First-principles data

Calculations on Pt2Al3 [P-3m1] (-1.2% uniaxial strain along [0001]) with PBEsol yield a density of states within about 0.2 eV of the Fermi level of 0.177 states/eV per atom, an energy relative to the unstrained cell of 1.952 meV/atom and a uniaxial stress, positive in tension of -3.334 GPa. With r2SCAN, we obtain for Ca2AuCu4As3 [P-4m2] a volume of 18 Å³/atom. With MEAM (force field), we obtain for Fe7Ni2 [P-3m1] a lowest optical phonon at the zone centre (negative if imaginary) of 107.8 cm⁻¹. With r2SCAN, we obtain for ordered Cs1.5Na1.5Bi [P3m1] a volume of 46 Å³/atom. Calculations on silver aluminum diselenide [Ama2] with HSE06 (remark: doubtful: it includes the strain energy of another functional's geometry) yield a formation energy of -0.7 eV/atom. Calculations on Ru2RhNi2Ti5 [R-3m] with SevenNet-l3i5 (machine-learned potential) yield a shear modulus (Hill average) of 37.98 GPa, a Young's modulus (Hill average) of 106.8 GPa, an elastic constant C11 of 251.9 GPa, an elastic constant C12 of 167.6 GPa, an elastic constant C13 of 147.0 GPa and an elastic constant C33 of 267.4 GPa. With SevenNet-l3i5 (machine-learned potential), we obtain for RbKSc2P2O [I4mm] a bulk modulus of 27 GPa. Calculations on Ti4O5 [I4/m] ((100) plane strained biaxially by +2%) with MS-B86bl yield a volume of 10 Å³/atom. With r2SCAN, we obtain for SnV2O6 [C2/c] a mean distance from the V site to its 6 nearest neighbours of 1.917 Å. Calculations on TaPt6Sn [P4/mmm] with SCAN+rVV10 yield a formation energy of -0.6 eV/atom. Calculations on TiVWCo9 [R3m] with PET-OMat-S (machine-learned potential) yield a volume of 11 Å³/atom. Calculations on Cd5MgSe4Te2 [P3m1] with PBE0 yield a calculated band gap of 1.7 eV. Calculations on Sc4Pd2AgIn [R-3m] (+1% biaxial strain in the (11-20) plane) with rMS-RPBEl yield a density of states within about 0.2 eV of the Fermi level of 0.626 states/eV per atom. With r2SCAN, we obtain for Lu3Ru2Al [P4/mmm] ((001) plane strained biaxially by -2.4%) a strain normal to the (001) plane of 2.871 %. With r2SCAN, we obtain for CaZn5Se2Te4 [P3m1] a volume of 29 Å³/atom. With PET-OMat-S (machine-learned potential), we obtain for Fe8Ag [I4/mmm] (remark: without LO-TO splitting) a highest zone-center phonon of 290 cm-1. Calculations on MnAl2TiO6 [R3] with r2SCAN (remark: not the ground state) yield a hole mass (harmonic mean over directions) of 2.255 m_e, a shear modulus (Hill average) of 104.8 GPa, a Young's modulus (Hill average) of 270.5 GPa, an elastic constant C11 of 398.9 GPa, an elastic constant C12 of 181.1 GPa and an elastic constant C13 of 116.3 GPa. Calculations on A15 Nb3Sn [Pm-3n] with LDA (VWN) yield a density of states within about 0.2 eV of the Fermi level of 1.535 states/eV per atom. With PET-OMAD-S+D3(BJ) (machine-learned potential), we obtain for SnBr2I2 [C2/c] (remark: without LO-TO splitting) a highest zone-center phonon of 257 cm-1. With PBEsol, we obtain for Zn3PrBi2 [P-3m1] (biaxially strained by +3.6% in the (0001) plane, cell otherwise fixed) a density of states within about 0.2 eV of the Fermi level of 1.565 states/eV per atom, a spin polarisation near the Fermi level of 78.58 %, a largest spin moment on one atom of 2.147 μB, an energy relative to the unstrained cell of 23.06 meV/atom and a mean in-plane stress, positive in tension of 4.334 GPa. Calculations on Ti3Al [Pm-3n] with r2SCAN yield a bulk modulus of 117 GPa. Experimentally, Ti3Al (P63/mmc) has a bulk modulus of 113 GPa. With HSE06, we obtain for AuSbTe2 [Cmmm] a density of states within about 0.2 eV of the Fermi level of 0.323 states/eV per atom. Calculations on La3Mn2O7 [I4/mmm] with mBEEF (remark: doubtful: differences from other cells or methods may come from unequal k-meshes, smearings or other settings) yield a largest spin moment on one atom of 4.081 μB. Calculations on Au2InBi2 [P2_1/m] with TM yield a calculated band gap of 0.0 eV. With PBEsol+D3(BJ), we obtain for ordered K2MgSn0.5Si0.5 [Amm2] a formation energy of -0.1 eV/atom. With optPBE-vdW, we obtain for TaMo8 [I4/mmm] ((100) plane strained biaxially by +1.5%) a volume of 16 Å³/atom. With GW (G₀W₀@HSE06), we obtain for SrGaSiH [P3m1] ((10-10) plane strained biaxially by -1.2%) a calculated band gap of 1.1 eV. Calculations on K2NiF4-type Ca2SiO4 [I4/mmm] with HSE06+BSE yield a refractive index at 589 nm with excitons of 1.964. Experiment gives Ca2SiO4 (larnite) a refractive index of 1.715 (at 589 nm, single tabulated value). Calculations on Zr2N2Te [P-3m1] with r2SCAN yield a lattice constant a of 3.698 Å, a lattice constant c of 7.090 Å, a density of 6.684 g/cm³, a mean distance to the nearest neighbour of 2.355 Å, a shortest distance from Zr to its first shell of neighbours of 2.165 Å and a longest distance from Zr to its first shell of neighbours of 2.171 Å. Calculations on Zn3STe2 [P3m1] with PBEsol yield a calculated band gap of 0.3 eV. With r2SCAN-L, we obtain for V2Mn [P-3m1] (remark: doubtful: it includes the strain energy of another functional's geometry) a formation energy of -0.2 eV/atom. Calculations on TaRu [Cmcm] (same cell size and shape as TaCu) with HSE06 (remark: doubtful) yield a mean Fermi velocity of 3.939 10⁵ m/s.